DFT results

formula  space group  case  method  result  experimental value
cubic Cs2ThBr6  Fm-3m  -  r2SCAN+rVV10  net magnetic moment μ 0.00 μB/atom  -
hexagonal ZrTaB4  P6/mmm  -  PBE  net magnetic moment μ 0.00 μB/atom  -
tetragonal Fe2PdP  I-42m  -  r2SCAN  largest atomic magnetic moment 2.64 Bohr magnetons; μ_0M_s 1.13 T; modulus of the electron spin polarization P(EF) 29 %; energy of the lowest non-ferromagnetic order relative to the ferromagnetic state 93.2 meV per magnetic atom  -
trigonal MnFe2Co3  P-3m1  double counting: fixed, kelvin: 1200  PBEsol+DMFT at 1200 K with a fixed double counting  magnetic-ion contribution to the states at the poorer edge of the DMFT gap (0 if there is no gap or a wide band sets it) 0.0 %  -
monoclinic LiNiVF7  C2  element: Li  r2SCAN+U  average binding energy of the Li atoms 5.50 eV per atom; V_avg for 100% Li extraction 5.50 V; (V_filled − V_empty)/V_empty for Li insertion -0.8 %; energy above the convex hull of competing phases for the host emptied of all lithium 80 meV atom⁻¹; average deinsertion voltage Vav (100% of Li removed) 5.50 V  -
tetragonal Cu2PdCl4  P4/mcc  -  HSE06  calculated bandgap energy 1.06 eV  -
tetragonal LiSr2AgN2  P4_2/mnm  -  r2SCAN  formation energy per atom -0.53 eV per atom  -
MnRhPtZn  P4mm  temperature: 1200  PET-OMat, by classical dynamics  average linear CTE (300–1200 K, MD with a universal MLIP) 14.3 ppm/°C  -
rhombohedral ordered CdBr0.75Cl1.25  R3m  -  HSEsol  volume per atom 27.6 A^3/atom  -
zinc-blende manganese(II) telluride  -  -  r2SCAN  volume per atom 31.4 A^3/atom  MnTe (P63/mmc): volume 26.62 Å³/atom (diffraction)
orthorhombic molybdenum(V) oxide  Cmmm  -  PBEsol  net magnetic moment μ 0.00 μB/atom  -
tetragonal cesium hexachloroselenate  P4_2/m  -  r2SCAN+rVV10  calculated bandgap energy 3.16 eV  -
rhombohedral CuNiF6  R-3  -  HSE06  calculated minimum direct band gap 1.61 eV  -
monoclinic CdZnPN3  Cc  -  HSEsol  formation energy per atom -0.40 eV per atom  -
tetragonal calcium metaborate  I-4  -  r2SCAN  ρ 3.16 g/cm^3; cohesive energy 6.53 eV per atom  CaB2O4 (calciborite, Pccn): density 2.88 g/cm³ (directly measured, natural mineral)
cubic Cs2CaGeBr6  Fm-3m  -  r2SCAN  net magnetic moment μ 0.00 μB/atom  -